Calculated properties

Ti3AlSnB3 in P-6m2 by DFT (PBEsol) → V/N 12.9 A^3/atom
Sr3RuO6 (strontium ruthenium oxide) in No. 14 by r2SCAN meta-GGA → V/N 14.6 A^3/atom
GeLi2Se3 in No. 36 by r2SCAN meta-GGA → crystal density 3.70 g cm⁻³, E_hull (compound itself excluded from the hull) 15 meV/atom, atomization energy per atom 3.33 eV atom⁻¹
Bi4O7 (bismuth oxide) in No. 2 by HSE06 hybrid DFT → calculated band gap Eg 2.18 eV; vs observed: band gap 1.82 eV (powder, UV-vis diffuse reflectance)
KNbO2 in P21/m by r2SCAN+rVV10 → formation energy from the elements -2.27 eV atom⁻¹
Ba7LaMnNb15O48 in No. 1 by r2SCAN meta-GGA (remark: the magnetic order is undecided) → maximum local magnetic moment 2.45 Bohr magnetons, saturation magnetic polarisation Js 0.04 T, min(E_non-FM) − EFM 0.0 meV per magnetic atom
Ta3VC4 in Pm-3m by r2SCAN meta-GGA → formation energy from the elements -0.65 eV atom⁻¹
Hf7SnO15 in P21 by HSE06 hybrid DFT → calculated band gap Eg 2.68 eV
BiTa29N50 (bismuth tantalum nitride) in No. 38, (031) face by r2SCAN meta-GGA → E_surf 1.54 J/m2
RbCuGaAlS4 in C2/c, P on S's site by the study of a defect (r2SCAN, against HSE06's band edges) → defect formation enthalpy at mid-gap EF under the growth conditions most favourable to the defect 0.65 eV, peak position of the acceptor luminescence band 1.24 eV
In2P3N7 in C2/c, (001) surface by r2SCAN meta-GGA → ionization potential 6.36 eV
O5SSr6 in No. 12 by r2SCAN meta-GGA → bulk modulus 80 GPa